Simulation summary

Within r²SCAN, the (100) surface of CdSn2Te3 in I4/mmm (8.8 Å film) is found to have a calculated electronic band gap of 0.46 eV. BaPtZnIn intermetallic in R3m was studied in HISS+SOC, where its calculated electronic band gap equals 0.00 eV. The (11-20) surface of Pd2Se6Te in P-31m (film thickness 13.4 Å) was studied in HSE12s, where its calculated electronic band gap equals 0.61 eV. Within HSE, La3IrNi2Zn3 intermetallic in P-62m is found to have a calculated electronic band gap of 0.00 eV. Within SCAN, ordered Hf0.5Zr0.5S0.5Se1.5 in Cm is found to have a calculated electronic band gap of 0.80 eV. AlC2Nb4P in P-6m2 was studied in LDA, where its calculated electronic band gap equals 0.00 eV. The (001) surface of wolframite-type GaO4Ta in P2/c (film thickness 12.4 Å) was studied in HSE, where its calculated electronic band gap equals 4.65 eV. In experiments on bulk GaO4Ta (P2/c), the band gap is 4.61 eV (powder, diffuse reflectance). Cs2Ge2PbTe4 in C2/m was studied in GGA-PBEsol, where its calculated electronic band gap equals 0.55 eV. Within HSE, the (100) surface of CuIn2PSe2 in I-4m2 (8.2 Å film) is found to have a calculated electronic band gap of 0.91 eV. A sheet of SnTe2 in R-3m (2 layers) was studied in LDA, where its calculated electronic band gap equals 0.00 eV. The (100) surface of AsCuSe2 in Pna21 (film thickness 3.8 Å) was studied in HISS, where its calculated electronic band gap equals 1.74 eV. ScPdGa intermetallic in P-62m was studied in r²SCAN, where its calculated electronic band gap equals 0.00 eV. The (110) surface of LaYNiCu intermetallic in F-43m (film thickness 7.3 Å) was studied in HSE, where its calculated electronic band gap equals 0.00 eV. The (110) surface of Pt5Pd3 intermetallic in P4/mmm (film thickness 3.9 Å) was studied in r2SCAN+rVV10, where its calculated electronic band gap equals 0.00 eV. Within HISS+SOC, Nb5Tl in Cmmm is found to have a calculated electronic band gap of 0.00 eV. A sheet of TaNbAgS4 in P3m1 (1 layer) was studied in HSE06+D3(BJ), where its calculated electronic band gap equals 0.00 eV. A sheet of BiSb2Te4 in R-3m (1 layer) was studied in HSE06+D3(BJ), where its calculated electronic band gap equals 0.00 eV. A sheet of In2SSe2 in C2/m (2 layers) was studied in HISS, where its calculated electronic band gap equals 2.60 eV. Within HISS, the (10-11) surface of Ti3In2 intermetallic in R-3m (film thickness 7.8 Å) is found to have a calculated electronic band gap of 0.00 eV. Within r2SCAN+rVV10, SrCdCr2O8 in I-4m2 is found to have a calculated electronic band gap of 2.67 eV. A (110) thin film of Sc2Au3Ag intermetallic (~12 Å thick) was studied in HSE, where its calculated electronic band gap equals 0.00 eV. Within WC, the (010) surface of Au2Cu intermetallic in Pnma (film thickness 8.0 Å) is found to have a calculated electronic band gap of 0.00 eV. Within DD-RSH-CAM, SrCaTi2F12 in R-3m is found to have a calculated electronic band gap of 10.82 eV. Within HSE, a (110) thin film of Ta5W4Ru intermetallic (roughly 9 Å in thickness, outermost Ru sites occupied by Ni) is found to have a calculated electronic band gap of 0.00 eV. Within r²SCAN, the (010) surface of Pb3Se2SnTe2 in Cm (film thickness 6.6 Å) is found to have a calculated electronic band gap of 0.67 eV. Within GGA-PBEsol, Hf2TiGe2 (hafnium titanium germanide) in P4/mbm is found to have a calculated electronic band gap of 0.00 eV. Within HISS, α-OsP4 in P21/c is found to have a calculated electronic band gap of 1.63 eV. Measurements on OsP4 (P21/c) find a band gap of 0.4 eV (r, CdP4 type, powder, 300 to 500 K, thermal gap, twice the resistivity activation energy, resistivity vs temperature). The (010) surface of CCsNSe in Pnma (film thickness 9.5 Å) was studied in EV93, where its calculated electronic band gap equals 3.40 eV. Within PBEsol+D3(BJ), ordered In0.8Al0.2P0.8Sb0.2 in Cm is found to have a calculated electronic band gap of 0.00 eV. The (110) surface of BaAg2Sb2 (barium silver antimonide) in P4/nmm (film thickness 4.8 Å) was studied in r2SCAN+SOC, where its calculated electronic band gap equals 0.00 eV. Ba2IrPdIn4 intermetallic in Amm2 was studied in HSE, where its calculated electronic band gap equals 0.00 eV. Within PBEsol+DMFT, the (010) surface of Ca2CrNbO6 (calcium chromium niobium oxide) in P21/c (film thickness 5.5 Å) (remark: not the ground state) is found to have a calculated electronic band gap of 1.86 eV.